## GeSiO<sub>4</sub> [Cmmm], (010) surface plane, 9.2 Å thick film
DFT-PBE results
remark: doubtful: it includes the strain energy of another functional's geometry
E<sub>surf</sub>: 1.04 J/m^2

## NiSi<sub>2</sub> [Fm-3m], (111) surface plane, 15.6 Å thick film
DFT-r2SCAN results
E<sub>vac</sub> − E<sub>F</sub>: 4.67 eV
observed: NiSi2 (Fm-3m): work function = 5.03 eV

## Fe<sub>2</sub>SSe [P4mm]
PBE+D3(BJ) results
remark: doubtful; without LO-TO splitting
top zone-centre optical mode: 416 cm⁻¹

## 3R-CaSi<sub>2</sub> [R-3m], ε<sub>biaxial</sub> = -1.2%, strain plane (0001)
DFT-PBEsol results
remark: doubtful
density of states within about 0.4 eV of the Fermi energy: 0.230 states/eV per atom

## Al, (111) surface plane, 11.7 Å thick film
DFT-PBE results
average nearest-neighbor distance ⟨d<sub>NN</sub>⟩: 2.858 angstrom
film thickness (nucleus to nucleus): 9.434 angstrom
minimum distance between any two atoms: 2.858 angstrom

## rhombohedral BN, two-dimensional crystal, 4-layer
r2SCAN+rVV10 results
calculated VBM–CBM gap: 4.65 eV
observed: BN (R3m): optical gap = 6.15 eV (film, 1 layer, 4 K, deep-UV reflectance contrast)

## C, germanium on a lattice site in a sheet, substituted fraction x = 1/32
DFT-r2SCAN results
ionization potential (IP): 4.71 eV

## HfTiO4 [P2/c], (001) surface, 7.6 Å film
DFT-PBEsol results
calculated VBM–CBM gap: 2.38 eV
observed: HfTiO4 (orthorhombic, Pbcn): optical gap = 3.42 eV (film, annealed, indirect allowed transition, XPS Hf:Ti 0.38:0.62, optical absorption)

## B<sub>6</sub>N<sub>3</sub>AsP<sub>2</sub> [Cm]
optB88-vdW results
density of states within about 0.4 eV of the Fermi energy: 0.027 states/eV per atom

## ZrTaIr<sub>2</sub>Si<sub>2</sub> [Pmn2<sub>1</sub>], (100) surface plane, 3.9 Å thick film
DFT (LDA) results
E<sub>vac</sub> − E<sub>F</sub>: 4.08 eV

## Pt2S2SeTe [P3m1], P substituting for Se, 1 in 4
PET-OMAD-S (machine-learned potential) results
remark: doubtful: it includes the strain energy of another functional's geometry
energy of substitution: 0.23 eV

## MgHg2S2Se [P3m1], (11-20) surface, 8.5 Å film
MACE-MPA-0 (machine-learned potential) results
E<sub>surf</sub>: 0.24 J/m^2

## HfNb<sub>2</sub>Zr<sub>3</sub>C<sub>3</sub>N<sub>3</sub> [P31m], (10-10) surface plane, 9.5 Å thick film
PET-OMAD-S (machine-learned potential) results
E<sub>surf</sub>: 2.98 J/m^2

## CoMnAs<sub>2</sub> [Pmn2<sub>1</sub>], (100) surface plane, 5.2 Å thick film
SevenNet-0 (machine-learned potential) results
E<sub>surf</sub>: 1.21 J/m^2

## GeCrTe3, sheet
DFT-PBE results
cell parameter a: 6.892 angstrom
average nearest-neighbor distance ⟨d<sub>NN</sub>⟩: 2.612 angstrom
thickness between the outermost atoms: 3.445 angstrom
mean separation ⟨d⟩ between chromium and its 6 closest neighbors: 2.772 angstrom

## RuS<sub>2</sub> [Pnnm], (001) surface plane, 3.6 Å thick film
DFT-r2SCAN results
average nearest-neighbor distance ⟨d<sub>NN</sub>⟩: 2.200 angstrom
film thickness (nucleus to nucleus): 2.487 angstrom
minimum distance between any two atoms: 2.200 angstrom

## monteponite (CdO)
DFT-PBE results
remark: doubtful
longitudinal sound speed in the polycrystalline material: 4.851 km s⁻¹
polycrystalline transverse sound velocity: 2.353 km s⁻¹
Debye temperature (elastic): 329.1 K
observed: Debye temperature = 255 K (NaCl type, 298 K, diffraction, X-ray Debye-Waller factors)

## Al<sub>3</sub>As<sub>2</sub>Sb [I-4m2], (100) surface plane, 6.3 Å thick film
rSCAN results
ionization potential (IP): 5.23 eV

## In<sub>2</sub>NP, film, in (100) orientation,, approximately 8 Å thick, indexed in the unit cell of the ordered structure
DFT-PBEsol results
ionization potential (IP): 5.29 eV

## HfZr<sub>3</sub>Nb<sub>2</sub>N<sub>6</sub> [P-6m2]
DFT-PBEsol results
K<sub>0</sub>: 289 GPa

## GeSSe [P3m1], two-dimensional crystal, 3-layer
r2SCAN+D3(BJ) results
average nearest-neighbor distance ⟨d<sub>NN</sub>⟩: 2.465 angstrom
thickness between the outermost atoms: 14.87 angstrom
average interlayer distance d: 6.002 angstrom

## Fe<sub>2</sub>Te<sub>3</sub>Se [Pm]
DFT (LDA) results
formation energy per atom: -0.19 eV/atom

## YNiC<sub>2</sub> [Amm2]
DFT-r2SCAN results
calculated VBM–CBM gap: 0.00 eV

## hieratite (K<sub>2</sub>SiF<sub>6</sub>), neutral vacant fluorine site, 36-atom supercell, elemental reference states
DFT-PBEsol results
energy of formation: 6.30 eV